Crystal, Symmetry, System, Theory, Remark, Result, measured
cobalt germanide (Co7Ge4), P-6m2, -, LDA, -, lattice constant a 3.881 Å; lattice constant c 9.699 Å; density 9.226 g/cm³; mean distance to the nearest neighbour 2.302 Å; shortest distance from Co to its first shell of neighbours 2.241 Å; longest distance from Co to its first shell of neighbours 2.583 Å, -
InGaPSb, Pmm2, on the lattice of InGaAsSb, PBE, -, mean distance to the nearest neighbour 2.614 Å; mean distance from the P site to its 4 nearest neighbours 2.601 Å, -
indium gallium nitride (InGa5N6), Cm, +1% uniaxial strain parallel to [100], PBE+D3(BJ), -, mean electron effective mass 0.13 electron masses, -
half-Heusler FeSbTa, -, -, LDA, -, calculated smallest direct gap 1.578 eV, -
rhombohedral LaAlO3, R-3c, "+3% biaxial strain in the (11-20) plane, other dimensions held", LDA, -, lowest optical phonon at the zone centre (negative if imaginary) -58.75 cm⁻¹; mean electronic relative permittivity 4.721; long-wavelength refractive index (mean over directions) 2.173, "unstrained LaAlO3 (R-3c): refractive index 2 (single crystal, at 611 nm); unstrained LaAlO3 (perovskite, R-3c): electronic permittivity 4.51 (single crystal, FTIR reflectivity with factorized TO-LO fit)"
Ba2I2O, Ibam, -, PBE0@PBE, -, calculated smallest direct gap 4.955 eV, -
FeSi, Fm-3m, -, PBEsol, not the ground state, density 5.567 g/cm³; mean distance to the nearest neighbour 2.322 Å; lattice constant a 4.644 Å; shortest distance from Fe to another atom 2.322 Å, FeSi (P213): density 6.1 g/cm³ (300 K)
zirconium niobium nitride (ZrNbN2), Imma, +0.5% uniaxial strain parallel to [100], PET-OMat-S (machine-learned potential), -, "energy relative to the unstrained cell 0.192 meV/atom; uniaxial stress, positive in tension 1.076 GPa", -
lanthanum lead zirconium oxide (La2PbZrO6), R-3, -, PBE+U, -, bulk modulus 87 GPa, -
ordered Ge0.5Si0.5O2, Cmmm, -, PBE, -, lowest optical phonon at the zone centre (negative if imaginary) 184.9 cm⁻¹; mean electronic relative permittivity 3.942, -
HfNbO4, P21/m, -, PBEsol, -, density of states within about 0.4 eV of the Fermi level 0.350 states/eV per atom, -
CGeOPb, R3m, -, SevenNet-0 (machine-learned potential), -, lowest optical phonon at the zone centre (negative if imaginary) 67.90 cm⁻¹, -